Computed values

Compound	Space group	System	lab value	Theory	Result
VCsCl6	#216	-	-	HSE06	calculated minimum vertical band gap 2.078 eV
C14H14Cl2N2O4Pt	#15	-	-	optB88-vdW	calculated minimum vertical band gap 2.023 eV
ordered Cd0.75Hg0.25Se	#25	-	-	HSE06	calculated minimum vertical band gap 1.030 eV; hole conductivity effective mass (directional harmonic mean) 0.204 m_0
copper niobium selenide	#121	-	Cu3NbSe4 (P-43m): smallest direct gap 2.45 eV (powder, optical absorption)	M05-2X	calculated minimum vertical band gap 4.029 eV
tetragonal yttrium niobate	-	at 8 GPa	YNbO4 (C2/c) at ambient pressure: optical gap 4.1 eV (absorbance spectrum)	GGA-PBEsol	calculated minimum vertical band gap 4.035 eV
chalcopyrite magnesium germanium phosphide	-	+2% biaxial strain in the (001) plane	unstrained MgGeP2 (sphalerite, F-43m): band gap 2.0 eV	HSE12	calculated minimum vertical band gap 2.146 eV; median ħω of optical transitions 5.291 eV
HfNa2Cs2Se4	#21	-	-	r²SCAN	calculated minimum vertical band gap 3.295 eV
C6H3Cl2NO2	#11	at 4 GPa	-	SOGGA	calculated minimum vertical band gap 2.006 eV
C10H8Br2Cl2N2Pt	#2	at 2 GPa	-	optB88-vdW	calculated minimum vertical band gap 1.653 eV
gamma-tellurium dioxide	-	+6.75% shear strain between [010] and [100]	unstrained TeO2 (alpha-TeO2 (paratellurite), P41212): smallest direct gap 3.79 eV (powder, diffuse reflectance spectroscopy)	DD-r2SCANH	calculated minimum vertical band gap 5.373 eV
ordered In0.75Ga0.25Se0.75S0.25	#160	+2.4% shear strain between [11-20] and [0001]	-	r²SCAN	calculated minimum vertical band gap 0.906 eV
BeMgSi2As4	#82	-	-	LAK	calculated minimum vertical band gap 1.815 eV
LiHg2GaSe4	I-4	-	-	HSE06	calculated minimum vertical band gap 1.488 eV; hole conductivity effective mass (directional harmonic mean) 0.327 m_0
SrN6	#11	+1.5% uniaxial strain along [100]	-	HSE06	calculated minimum vertical band gap 5.200 eV; median ħω of optical transitions 7.124 eV
Al3In4P5As2	#160	at 6 GPa	-	HSE06	calculated minimum vertical band gap 2.185 eV
BiKBaTe3	#11	-	-	ωB97X	calculated minimum vertical band gap 6.280 eV